Simulation summary

hashemite (BaCrO4) by r²SCAN => binding energy per atom relative to free atoms 5.40 eV per atom
RbTi2(PO4)3 [R-3c] by BLYP => lattice parameter a 8.508 Å, c-axis length 23.891 Å; vs observed: a = 8.29, c = 23.53 Å (295 K, diffraction)
Ba2EuSbO6 [Fm-3m] by HSE => Eu spin magnetic moment m_s 5.87 μ_B
Bi4Ge3O12 [I-43d] by revPBE => static dielectric constant ε_0 16; vs observed: static permittivity 16 (eulytine, single crystal)